r2SCAN+rVV10 predicts that monoclinic zirconium vanadium chromium germanide Zr4V3CrGe4 (space group C2/m) (at 10 GPa) has a density of states within about 0.4 eV of the Fermi level of 0.434 states/eV per atom.
GGA-PBEsol predicts that WMoO6 (space group R3m) (+1% uniaxial strain along [0001]) (remark: without LO-TO splitting) has a top optical phonon of 1038 cm⁻¹.
GGA-PBEsol gives rhombohedral ordered Mg0.5Hg0.5S (space group R3m) (at 1 GPa) a lowest optical phonon at the zone centre (negative if imaginary) of 40.40 cm⁻¹, a mean lattice thermal conductivity at 300 K of 3.180 W/(m K), a lattice thermal conductivity across the c axis at 300 K of 3.939 W/(m K), a lattice thermal conductivity along the c axis at 300 K of 1.661 W/(m K) and a mean lattice thermal conductivity at 300 K with a single isotope of each element of 3.219 W/(m K).
As measured, unstrained PtS (P42/mmc) has an optical gap of 0.8 eV (300 K, direct). HSE predicts that cooperite (platinum(II) sulfide) (biaxial ε∥ = -0.8%, (110) plane) has a theoretical smallest direct gap of 1.866 eV, an energy relative to the unstrained cell of 1.202 meV/atom and a mean in-plane stress, positive in tension of -1.289 GPa.
PET-OMAD-S (machine-learned potential) gives trigonal In6NP2As3 (space group P3m1) an energy of formation of -0.06 eV per atom.
When unstrained YNbO4 (monoclinic fergusonite, C2/c) is measured, the band gap is 4.56 eV (powder, 300 K, diffuse reflectance). HSE gives tetragonal YNbO4 (space group I41/a) (-0.75% uniaxial strain along [001]) a theoretical band gap of 5.44 eV.
DFT-LDA gives orthorhombic NiSbSe (space group Pmn21) an energy of formation of -0.27 eV per atom.
GGA-PBEsol gives orthorhombic titanium vanadium carbide TiV2C2 (space group Immm) a density of states within about 0.2 eV of the Fermi level of 0.394 states/eV per atom, a shear modulus (Hill average) of 149.4 GPa, a Young's modulus (Hill average) of 364.7 GPa, a Drude plasma energy (mean over directions) of 3.595 eV, a resistivity times mean free path, ρλ (mean over directions) of 15.27 10⁻¹⁶ Ω m² and a Poisson's ratio (Hill average) of 0.221.
MACE-MPA-0 (machine-learned potential) predicts that cubic scandium zirconium germanide ScZrGe4 (space group F-43m) has a volume of 19.0 Å³ per atom.
mTASK predicts that hexagonal CoCu2 intermetallic (space group P-62m) (using the CoAl2 cell parameters) has a net moment of 0.73 μB per atom.
PBEsol+SOC predicts that tetragonal cadmium tin nitride (CdSnN2) (space group I-42d) (remark: without LO-TO splitting) has a top optical phonon of 652 cm⁻¹.
Measurements on unstrained ZnTe (sphalerite, F-43m) find a density of 5645 kg/m³. HSE predicts that ZnTe (space group P6422) (+0.75% uniaxial strain along [0001]) has a lattice constant a of 4.303 Å, a lattice constant c of 9.803 Å, a density of 6.116 g/cm³, a mean distance to the nearest neighbour of 2.702 Å, a shortest distance from Zn to its first shell of neighbours of 2.702 Å and a longest distance from Zn to its first shell of neighbours of 2.702 Å.